First-principles data

Q: What does r²SCAN+D3(BJ) give for YBiSbInO6 (space group R3, rhombohedral) (pressurized to 2 GPa)?
A: The static dielectric constant is 16.

Task: estimate the r²SCAN+D3(BJ) result for K2SnPbF6 (space group Pm, monoclinic) (remark: doubtful: it includes the strain energy of another functional's geometry).
Answer: formation energy -2.7 eV/atom

Task: estimate the HSE06 hybrid DFT result for Ba5In (space group P4/mmm).
Answer: elastic constant C33 14.84 GPa, elastic constant C44 8.22 GPa, Poisson's ratio (Hill average) 0.216, longitudinal speed of sound in a polycrystal 2.304 km/s, transverse speed of sound in a polycrystal 1.387 km/s and elastic Debye temperature 117.7 K

Task: estimate the PBEsol+U result for Ba2ZrMnO6 (space group Fm-3m, cubic) (remark: not the ground state).
Answer: net magnetic moment 0.3 μB/atom

Q: What does SevenNet-l3i5 (machine-learned potential) give for ZrAuAg4 (space group P6/mmm) (on the lattice of ZrAuZn4)?
A: The lowest optical phonon at the zone centre (negative if imaginary) is -82.43 cm⁻¹.

Task: estimate the optB88-vdW result for CdTiO3 (space group R3c, rhombohedral).
Answer: volume 12 Å³/atom
When CdTiO3 (Pna21) is measured, the volume is 11.03 Å³/atom (diffraction).

Task: estimate the r2SCAN meta-GGA result for Gd3ScN (space group Pm-3m).
Answer: volume 25 Å³/atom

Q: What does MS-PBEl give for CsNa2As (space group R-3m)?
A: The mean electron effective mass is 0.13 m_e.

Q: What does DFT-LDA give for IrAgCu2 (space group P4/mmm, tetragonal) (pressurized to 5 GPa)?
A: The density of states within about 0.2 eV of the Fermi level is 0.860 states/eV per atom and the mean Fermi velocity is 3.627 10⁵ m/s.

Task: estimate the DFT (PBEsol) result for MgS (space group R3m, rhombohedral) (at the lattice parameters of MgSe).
Answer: calculated smallest direct gap 2.659 eV

Q: What does SOGGA give for Ca2MgPd2 (space group C2/m, monoclinic)?
A: The density of states within about 0.4 eV of the Fermi level is 0.419 states/eV per atom.

Q: What does HSE03 give for AgCuAl6 (space group Fm-3m, cubic)?
A: The lowest optical phonon at the zone centre (negative if imaginary) is 59.02 cm⁻¹.

Q: What does optB88-vdW give for BeAg2SnS4 (space group I-4)?
A: The formation energy is -0.6 eV/atom.

Q: What does r2SCAN meta-GGA give for wurtzite CdTe (+1% isotropic strain within the (11-20) plane)?
A: The lowest optical phonon at the zone centre (negative if imaginary) is 29.16 cm⁻¹.

Q: What does GW (G₀W₀@HSE06) give for ZnMoO4 (space group I41/a)?
A: The calculated band gap is 3.6 eV.
Experiment gives ZnMoO4 (wolframite, P2/c) a band gap of 3.22 eV.

Task: estimate the PET-MAD-S 1.6 (machine-learned potential) result for AgAu3SnSb (space group Pmm2, orthorhombic).
Answer: volume 21 Å³/atom